- Ruddlesden-Popper Ba2ZrO4 [I4/mmm], Sc substituting for Ba, 1 in 10: SOGGA computed largest energy gap near the Fermi level 3.168 eV, computed E$_{gap}$ (HOMO-LUMO) 0.000 eV
- CaMo$_2$O$_4$ [Imma, #74], vanadium-for-Mo substitution, 1 in 8: HISS (remark: doubtful) computed largest energy gap near the Fermi level 2.739 eV, computed E$_{gap}$ (HOMO-LUMO) 2.739 eV
- CaTiO$_3$ [R$\bar{3}$, #148], neutral O monovacancy, 40-atom cell: HSE06 computed largest energy gap near the Fermi level 3.448 eV, computed E$_{gap}$ (HOMO-LUMO) 1.937 eV; vs experiment: undoped CaTiO3 (Pnma): band gap 3.6 eV (approximate)
- molybdenite (MoS$_2$) [P6$_3$/mmc, #194], Pd-for-Mo substitution, 1 in 18: GFN1-xTB (tight binding) (remark: doubtful: it relaxed to a cell whose proportions differ from the given one's by over 8%) computed largest energy gap near the Fermi level 0.204 eV, computed E$_{gap}$ (HOMO-LUMO) 0.134 eV
- monoclinic LaVO$_4$, As-for-vanadium substitution, 1 in 4: GW (G0W0@r2SCAN) computed largest energy gap near the Fermi level 6.092 eV, computed E$_{gap}$ (HOMO-LUMO) 6.092 eV; vs experiment: undoped LaVO4 (monoclinic monazite, P21/c): band gap 3.5 eV (powder)
- triclinic CaGe$_2$O$_5$, Br-for-O substitution (site 1 of 5), 1 in 20: PBEsol computed largest energy gap near the Fermi level 2.045 eV, computed E$_{gap}$ (HOMO-LUMO) 0.000 eV
- Fr$_2$NaAsBr$_6$ [Fm$\bar{3}$m, #225], neutral Na monovacancy, 40-atom cell: PBEsol computed largest energy gap near the Fermi level 2.210 eV, computed E$_{gap}$ (HOMO-LUMO) 0.000 eV
- CuBC$_4$N$_4$ [P$\bar{4}$3m, #215]: HSE06 computed largest energy gap near the Fermi level 4.815 eV, computed E$_{gap}$ (HOMO-LUMO) 4.815 eV
- TiMn2O6 [P-31m]: PBEsol (remark: not the ground state) computed largest energy gap near the Fermi level 0.830 eV, computed E$_{gap}$ (HOMO-LUMO) 0.830 eV
- Ca$_2$SnO$_4$ [Pbam, #55], Hf-for-Ca substitution, 1 in 8: mBJ computed largest energy gap near the Fermi level 2.482 eV, computed E$_{gap}$ (HOMO-LUMO) 1.780 eV; vs experiment: undoped Ca2SnO4 (Pbam): band gap 5.05 eV
- GeAs$_2$Te$_4$ [R$\bar{3}$m, #166], Bi-for-As substitution, 25% Bi: HSEsol computed largest energy gap near the Fermi level 0.532 eV, computed E$_{gap}$ (HOMO-LUMO) 0.532 eV
- Ga3Al3P2As4 [Pm], Si substituting for As (site 4 of 4), 1 in 8: rSCAN (remark: doubtful: the result may owe much to the strain of another method's geometry) computed largest energy gap near the Fermi level 1.067 eV
- In3GaAl2N6 [R3], B substituting for Ga, 1 in 4: HSE06 computed largest energy gap near the Fermi level 1.972 eV, computed E$_{gap}$ (HOMO-LUMO) 1.972 eV
- Mg2Pb4S5Se [Pmm2], neutral S vacancy (site 2 of 5), 24-atom cell: HLE17 (remark: doubtful) computed largest energy gap near the Fermi level 0.779 eV
- TlMo$_2$O$_2$Cl$_7$ [P$\bar{1}$, #2]: CAM-B3LYP (remark: doubtful) computed largest energy gap near the Fermi level 5.637 eV
- ordered Mg$_{0.25}$Hg$_{0.25}$Zn$_{0.5}$Te [I$\bar{4}$, #82], Ga-for-Hg substitution, 1 in 4: r2SCAN (remark: doubtful) computed largest energy gap near the Fermi level 0.886 eV
- YCuO$_3$ [Pnma, #62]: r2SCAN+D3(BJ)-ATM computed largest energy gap near the Fermi level 0.469 eV, computed E$_{gap}$ (HOMO-LUMO) 0.469 eV
- Sr$_2$H$_3$B$_5$O$_{11}$ [C2, #5]: M05 computed largest energy gap near the Fermi level 8.412 eV, computed E$_{gap}$ (HOMO-LUMO) 8.412 eV
- BeCdSe$_2$ [P$\bar{4}$m2, #115], neutral F in an interstitial position, 32-atom cell: LDA computed largest energy gap near the Fermi level 1.333 eV, computed E$_{gap}$ (HOMO-LUMO) 0.000 eV
- NaPb2O6I [P21/c], F substituting for O (site 3 of 3), 1 in 24: GW (G0W0@r2SCAN) computed largest energy gap near the Fermi level 2.191 eV, computed E$_{gap}$ (HOMO-LUMO) 2.191 eV
- Mg$_2$SiO$_4$ [I$\bar{4}$2d, #122]: DD-RSH-CAM computed largest energy gap near the Fermi level 8.795 eV, computed E$_{gap}$ (HOMO-LUMO) 8.795 eV; vs experiment: Mg2SiO4 (forsterite, Pnma): band gap 8.8 eV (298 K, approximate value)
- ordered ZnS$_{0.25}$Se$_{0.5}$Te$_{0.25}$ [Amm2, #38], neutral Zn monovacancy (next to 2 Se and 2 Te), 32-atom cell: HSE06 computed largest energy gap near the Fermi level 1.242 eV
- Cs$_2$Pt$_3$S$_4$ [Fmmm, #69], Sb-for-S substitution, 1 in 16: HISS computed largest energy gap near the Fermi level 1.770 eV, computed E$_{gap}$ (HOMO-LUMO) 0.930 eV, net spin magnetic moment per cell 1 μ_B, maximum spin magnetic moment on a single atom 0.160 μ_B
- La$_3$BiO$_6$ [R$\bar{3}$, #148], Pr-for-La substitution, 1 in 12: HSE06 (remark: doubtful) computed largest energy gap near the Fermi level 3.861 eV, computed E$_{gap}$ (HOMO-LUMO) 3.861 eV
- 2H-SnS$_2$ [P$\bar{3}$m1, #164], Si-for-Sn substitution, 5.56% Si: rVV10 computed largest energy gap near the Fermi level 0.972 eV, computed E$_{gap}$ (HOMO-LUMO) 0.972 eV; vs experiment: SnS2 (P-3m1): band gap 2.28 eV (single crystal, p-type, halogen-free vapor transport, 5% excess sulfur)
- ordered Cd$_{0.6}$Zn$_{0.4}$S$_{0.8}$Te$_{0.2}$ [Imm2, #44], neutral Zn on the Cd site (site 1 of 3), 30-atom cell: vdW-DF2 computed largest energy gap near the Fermi level 0.471 eV, computed E$_{gap}$ (HOMO-LUMO) 0.471 eV
- Al$_2$CO [P$\bar{4}$m2, #115]: DD-RSH-CAM computed largest energy gap near the Fermi level 2.510 eV, computed E$_{gap}$ (HOMO-LUMO) 2.510 eV
- Na$_2$BiInSe$_4$ [P2/m, #10], neutral Bi on the Na site (site 1 of 2), 32-atom cell: LDA computed largest energy gap near the Fermi level 0.573 eV
- ZnGaAlSe$_3$Te [P1, #1], neutral Zn on the Ga site, 35-atom cell: r2SCAN computed largest energy gap near the Fermi level 2.146 eV, computed E$_{gap}$ (HOMO-LUMO) 0.000 eV
- SnS [P2$_1$/m, #11], neutral O in an interstitial position, 32-atom cell: DD-RSH-CAM+SOC computed largest energy gap near the Fermi level 0.865 eV, computed E$_{gap}$ (HOMO-LUMO) 0.865 eV; vs experiment: undoped SnS (Pnma): band gap 1.06 eV (single crystal, 300 K, indirect, XPS and IPES)
- HfTi5N4O6 [Cm], P substituting for N (site 1 of 4), 1 in 12: HSE06 computed largest energy gap near the Fermi level 2.166 eV, computed E$_{gap}$ (HOMO-LUMO) 2.166 eV
- Ca$_4$Al$_6$O$_{13}$ [I$\bar{4}$3m, #217], Ti-for-Ca substitution, 1 in 8: HSE06 computed largest energy gap near the Fermi level 4.333 eV, computed E$_{gap}$ (HOMO-LUMO) 1.244 eV, net spin magnetic moment per cell 2 μ_B, maximum spin magnetic moment on a single atom 1.671 μ_B